Simulation summary

[PBEsol] manganese telluride (P63/mmc, no. 194), +1% strain applied along the [11-20] axis (remark: not the ground state; doubtful): unit-cell parameter c = 5.664 Å, average nearest-neighbor distance ⟨d_NN⟩ = 2.766 Å, d_min(Te–first shell) = 2.766 Å, first-shell Te bond distance (max.) = 2.778 Å; vs experimental value: unstrained MnTe (P63/mmc): a = 4.116, c = 6.661 Å (polycrystal, 4 K, neutron powder diffraction)
[PBE] TiWTaN3 (Cm, no. 8), +0.5% strain applied along the [010] axis: unit-cell edge length a = 7.554 Å, b-axis lattice constant = 2.915 Å, unit-cell parameter c = 5.748 Å, mass per unit volume = 12.20 g/cc, average nearest-neighbor distance ⟨d_NN⟩ = 2.166 Å, d_min(Ta–first shell) = 2.171 Å
[rev-vdW-DF2] Sb2STe2 (Cm, no. 8) (remark: doubtful: the gap is so narrow that the bands may be crossed or inverted): calculated E_g (direct) = 0.294 eV
[HSEsol] GdNa3Br6 (R3, no. 146): calculated E_g = 5.4 eV
[MACE-MPA-0 (machine-learned potential)] Ge2Si2C (R3m, no. 160), (0001) plane strained biaxially by -3%: volume per atom = 17 Å³ per atom
[PBE] PbInPt5 (P4/mmm, no. 123): near-Fermi-level density of states (DOS, window half-width ≈ 0.2 eV) = 0.461 states/eV per atom, VRH shear modulus G = 49.25 GPa, VRH-averaged elastic modulus E = 133.3 GPa, elastic constant C11 = 197.3 GPa, elastic constant C12 = 138.1 GPa, elastic constant C13 = 122.0 GPa
[PBEsol] AlCuNb2 (Pmmm, no. 47): near-Fermi-level density of states (DOS, window half-width ≈ 0.2 eV) = 0.666 states/eV per atom
[PBE] NbInC2 (P63mc, no. 186): volume per atom = 16 Å³ per atom